Calculated properties

Rb3TlTe2 (Ibam)
functional: r2SCAN+rVV10
electrons per atom (filled shells, Rb 4p): 6.0
band centre from the valence band top (filled shells, Rb 4p): -11.72 eV
electrons per atom (filled shells, Tl 6s): 1.9
band centre from the valence band top (filled shells, Tl 6s): -5.24 eV
electrons per atom (filled shells, Tl 6p): 1.3
electrons per atom (filled shells, Te 5s): 1.8

monoclinic K(NH₃)OH (C2/m, no. 12)
functional: r2SCAN+rVV10
volume: 10.4 Å³/atom

rhombohedral Rb₂K₂HgAs₂ (R3̄m, no. 166)
functional: r2SCAN+SOC
valence spin splitting: 0.00 meV
valence spin splitting coefficient α: 0.00 eV Å
conduction spin splitting: 0.00 meV
conduction spin splitting coefficient α: 0.00 eV Å

tetragonal Mn₂AlB₂ (manganese aluminium boride) (P4/mbm, no. 127)
functional: r²SCAN
remark: metallic, and in good metals electrons carry most of the heat
bulk over shear modulus: 1.24
longitudinal sound speed: 9.15 km/s
transverse sound speed: 5.70 km/s
mean sound speed: 6.28 km/s
Debye temperature: 907 K
minimum lattice thermal conductivity: 2.7 W/(m K)

Ba2Au3Ga5 (Ibam)
functional: r²SCAN
states at Fermi level with spin-orbit coupling: 0.45 per eV per atom

orthorhombic Y₄C₂Te (Cmcm, no. 63)
functional: r²SCAN
states at Fermi level with spin-orbit coupling: 0.35 per eV per atom

Na2ZnSn3 (Cm)
functional: r²SCAN
permittivity at 633 nm (ε1): 9.1
permittivity at 633 nm (ε2): 24

hexagonal Na₂TaVSe₄ (P6̄m2, no. 187)
functional: r²SCAN
field gradient Vzz (Na): -0.70 ×10²¹ V/m²
field gradient's asymmetry (Na): 0.03
quadrupole coupling size (Na): 1.75 MHz
highest NQR line (Na): 0.877 MHz
field gradient Vzz (Ta): -9.95 ×10²¹ V/m²
field gradient's asymmetry (Ta): 0.03

trigonal GdCu₂InO₄ (P3̄m1, no. 164)
functional: r²SCAN
electrons per atom (filled shells, Gd 5d): 1.3
band centre from the valence band top (filled shells, Gd 5d): -3.97 eV
electrons per atom (filled shells, Gd 4f): 7.1
band centre from the valence band top (filled shells, Gd 4f): -3.24 eV
electrons per atom (filled shells, Cu 3d): 9.6
band centre from the valence band top (filled shells, Cu 3d): -1.06 eV

tetragonal Hf₃Fe₂Cu (P4/mmm, no. 123)
functional: r²SCAN
states at Fermi level with spin-orbit coupling: 0.66 per eV per atom
cohesive energy with spin-orbit coupling: 5.34 eV/atom

monoclinic MgMoO₄ (magnesium molybdate) (C2/c, no. 15)
functional: HSE
calculated least direct gap: 4.42 eV
calculated band gap with spin-orbit coupling: 4.42 eV
measured: MgMoO4 (C2/m): optical gap = 4.97 eV (the energy at which the edge's Urbach tails converge, from 100 to 500 K, by optical absorption, on a single crystal)

CeB2O4F (Pbca)
functional: r2SCAN+U
calculated least direct gap: 1.96 eV

triclinic C₁₂H₁₂BN₈O₄PbRe (P1̄, no. 2)
functional: r2SCAN+rVV10
mean Bader charge (H): 0.12 e

SnGe (F-43m), 119Sn Mössbauer spectrum
functional: r²SCAN
isomer shift against CaSnO3 or SnO2 (Sn): 1.89 mm/s
quadrupole splitting (Sn): 0.00 mm/s

monoclinic CaNiF₄ (C2/c, no. 15)
functional: HSE
calculated least direct gap: 6.16 eV

tetragonal CaCoRuSi₂ (I4̄m2, no. 119)
functional: r²SCAN
absorption of a small sphere in water (400 to 700 nm): 17 μm²/μm³
absorption of a small sphere in water (700 to 1350 nm): 7.0 μm²/μm³

orthorhombic Sc₃HfCo₄ (Pmmm, no. 47)
functional: r²SCAN
magnetisation: 0.14 T
spin polarisation at Fermi level: 41 %

hexagonal CoTa₃S₆ (P6₃22, no. 182)
functional: r²SCAN
log moment slope with log volume: 0.52
hydrostatic bulk modulus: 86.6 GPa

monoclinic Cs₂La₁₀Co₂I₁₇ (C2/m, no. 12)
functional: r2SCAN+rVV10
net magnetic moment: 0.00 μB/atom

tetragonal YNi₄In₈ (I4/mmm, no. 139)
functional: r²SCAN
unscreened plasma energy of free electrons: 4.14 eV
least unscreened plasma energy over polarisations: 3.97 eV
lowest plasmon: 12.81 eV
sunlight absorbed by an opaque piece: 42 %
daylight through a 10 nm film: 19 %
width of hyperbolic range: 0.00 eV

Rb2LiCdBr5 (Cmc21)
functional: r2SCAN+rVV10 shifted to the HSE06 gap
onset of direct absorption at 1 per μm: 4.36 eV
calculated onset above band gap: 0.22 eV
onset of direct absorption at 10 per μm: 5.09 eV
direct absorption at 589 nm: 0.00 per μm
efficiency of an ideal solar cell 0.5 μm thick by direct absorption: 0.0 %

tetragonal Sr₂Ni₃CuSn₄ (P4̄m2, no. 115)
functional: r²SCAN
unscreened plasma energy of free electrons: 4.56 eV
least unscreened plasma energy over polarisations: 3.71 eV
lowest plasmon: 12.71 eV
plasmonic quality −ε1/ε2 at 633 nm: 0.50
sunlight absorbed by an opaque piece: 39 %
daylight through a 10 nm film: 42 %

tetragonal Y₄Ni₃Ga₁₆ (P4/mmm, no. 123)
functional: r²SCAN
calculated band gap: 0.00 eV

tetragonal TaV₂Mo₃ (P4/mmm, no. 123)
functional: r²SCAN
mean Bader charge (Ta): 0.52 e
mean Bader charge (V): 0.66 e
mean Bader charge (Mo): -0.61 e

tetragonal Y₃Ag (P4/mmm, no. 123)
functional: r²SCAN
colour CIELAB (L*): 76
colour CIELAB (a*): 5
colour CIELAB (b*): 4
colour CIELAB (C*): 6

hexagonal Zn₃GaAl (P6₃mc, no. 186)
functional: r²SCAN
field gradient Vzz (Ga): -1.44 ×10²¹ V/m²
field gradient's asymmetry (Ga): 0.00
quadrupole coupling size (Ga): 5.94 MHz
highest NQR line (Ga): 2.97 MHz
field gradient Vzz (Al): 0.26 ×10²¹ V/m²
field gradient's asymmetry (Al): 0.00

CsTlWS4 (P21/m)
functional: r2SCAN+rVV10 shifted to the HSE06 gap
onset of direct absorption at 1 per μm: 2.87 eV
calculated onset above band gap: 0.13 eV
onset of direct absorption at 10 per μm: 3.12 eV
direct absorption at 589 nm: 0.00 per μm
efficiency of an ideal solar cell 0.5 μm thick by direct absorption: 5.8 %

tetragonal SrLa₂B₁₈ (P4/mmm, no. 123)
functional: r²SCAN
field gradient Vzz (La): -0.07 ×10²¹ V/m²
field gradient's asymmetry (La): 0.00
quadrupole coupling size (La): 0.342 MHz
highest NQR line (La): 0.073 MHz

monoclinic CsNbS₆ (Cc, no. 9)
functional: r2SCAN+rVV10
mean electron effective mass: 3.80 m_e

hexagonal Zr₃NiRhAuAl₃ (P6̄, no. 174)
functional: r²SCAN
mean interband ε2 from 800 to 2500 nm: 34

cubic Tb₃Rh₄Ge₁₃ (Pm3̄n, no. 223)
functional: r²SCAN
field gradient Vzz (Rh): 2.65 ×10²¹ V/m²
field gradient's asymmetry (Rh): 0.00

orthorhombic Sc₃Pd (Cmcm, no. 63)
functional: r²SCAN
volume: 21.9 Å³/atom